Computed values

LuSi2NbO8 (I-4m2) by PBEsol -> V/N 10.7 A^3/atom
L12 PtAu3 by PET-OMAD-S (machine-learned potential) -> V/N 16.4 A^3/atom
romarchite (SnO) by LDA -> V/N 16.7 A^3/atom; vs lab value: volume 17.46 Å³/atom (diffraction)
In2GaAlP4 (Cm, no. 8) by r2SCAN -> V/N 22.9 A^3/atom
LaS (I4/mmm, no. 139) by PET-OMAD-S (machine-learned potential) -> V/N 24.7 A^3/atom; vs lab value: LaS (Fm-3m): volume 25.08 Å³/atom (diffraction)
Mo2Pt4NiSi5 (Pm, no. 6) by SevenNet-l3i5 (machine-learned potential) -> V/N 14.8 A^3/atom
Ti3SiO8 (C222, no. 21) by rigid-ion Morse (force field) -> V/N 10.8 A^3/atom
ilmenite CdTiO3 (R-3) by PET-OMat-S (machine-learned potential) -> V/N 12.3 A^3/atom; vs lab value: volume 11.85 Å³/atom (diffraction)
ordered Si0.5Ge0.5 (Iba2, no. 45) by GFN1-xTB (tight binding) -> V/N 21.3 A^3/atom
Tl2InSbS4 (I-42m, no. 121) by PET-MAD-S 1.6 (machine-learned potential) -> V/N 28.5 A^3/atom
hcp Ir by PBEsol -> V/N 14.1 A^3/atom; vs lab value: Ir (Fm-3m): volume 14.15 Å³/atom (diffraction)
CdZnAs2S6 (C2, no. 5) by PET-OMat-S+D3(BJ) (machine-learned potential) -> V/N 21.7 A^3/atom
NbNiSi (P42/mmc, no. 131) by PBE -> V/N 15.7 A^3/atom
Si2GeO6 (C2, no. 5) by MACE-MPA-0 (machine-learned potential) -> V/N 13.6 A^3/atom
Fe2P-type Pt2Ge by r2SCAN -> V/N 15.5 A^3/atom
GeSi5 (C2/m) by LDA -> V/N 19.9 A^3/atom
C49 TiSi2 by PBEsol -> V/N 14.0 A^3/atom; vs lab value: TiSi2 (Fddd): volume 14.14 Å³/atom (diffraction)
LaBiOSe2 (P4/nmm) by PBE+D3(BJ) -> V/N 25.0 A^3/atom
Ga2In2As3Sb (Pmm2) by PET-OMAD-S (machine-learned potential) -> V/N 26.8 A^3/atom
ordered Ge0.5Si0.5O2 (P-421m, no. 113) by PET-OMat-S (machine-learned potential) -> V/N 8.9 A^3/atom
alpha-cristobalite SiO2 (P41212) by BKS (force field) -> V/N 13.2 A^3/atom; vs lab value: volume 14.35 Å³/atom (diffraction)
NaLiSe (F-43m) by revTPSS -> V/N 22.1 A^3/atom
RbW2O6 (Fd-3m, no. 227) by PET-MAD-S 1.6 (machine-learned potential) -> V/N 15.2 A^3/atom
zinc blende ZnS (F-43m, no. 216) by r2SCAN -> V/N 19.6 A^3/atom; vs lab value: volume 20.51 Å³/atom (diffraction)
ordered Mg0.5Zn0.5O (P-4m2, no. 115) by PBEsol -> V/N 11.8 A^3/atom
GeSiCSn (R3m, no. 160) by PET-MAD-S 1.6 (machine-learned potential) -> V/N 18.5 A^3/atom
antifluorite Na2Se (Fm-3m, no. 225) by PBE+D3 -> V/N 26.2 A^3/atom; vs lab value: volume 26.31 Å³/atom (diffraction)
Ga4P3N (P-43m, no. 215) by PET-MAD-S 1.6+D3(BJ) (machine-learned potential) -> V/N 17.5 A^3/atom
MgCuAl2 (Cmcm) by PBEsol -> V/N 16.2 A^3/atom; vs lab value: volume 16.55 Å³/atom (diffraction)
SnSi5Ge6 (Pm, no. 6) by GFN1-xTB (tight binding) -> V/N 23.8 A^3/atom
AlPO4 (I-4, no. 82) by PBEsol -> V/N 15.6 A^3/atom; vs lab value: AlPO4 (P3221): volume 12.88 Å³/atom (298 K, diffraction)
ordered Ga0.5Al0.5P (P3m1, no. 156) by r2SCAN -> V/N 20.4 A^3/atom